GFN1-xTB (tight binding) predicts that monoclinic Ge5Si7 (space group Cm) has an atomic volume of 23 Å3/atom.

PBEsol predicts that tetragonal Ni8CO (space group P4/mmm) has an atomic volume of 10 Å3/atom.

rVV10 predicts that orthorhombic VOCl (space group Pmmn) (+1.5% (001) biaxial strain) has an atomic volume of 17 Å3/atom. In experiments on unstrained VOCl (Pmmn), the volume is 16.44 Å³/atom (diffraction).

PBE+D3(BJ) gives monoclinic ordered SnS1.25Se0.75 (space group Cm) (ordered, space group Cm, 46% unlike pairs) an atomic volume of 24 Å3/atom.

SevenNet-l3i5+D3(BJ) (machine-learned potential) gives monoclinic CuInBr4 (space group C2/m) (at 2 gigapascals) an atomic volume of 25 Å3/atom.

LAK gives rutile SnO2 an atomic volume of 12 Å3/atom. In the lab, it shows a volume of 11.91 Å³/atom (diffraction).

PET-OMAD-S (machine-learned potential) predicts that cubic ordered Ga0.25Sc0.75N (space group P-43m) has an atomic volume of 13 Å3/atom.

PBE predicts that monoclinic ordered In0.8Ga0.2P0.2Sb0.8 (space group Cm) (+1% (010) biaxial strain) has an atomic volume of 33 Å3/atom.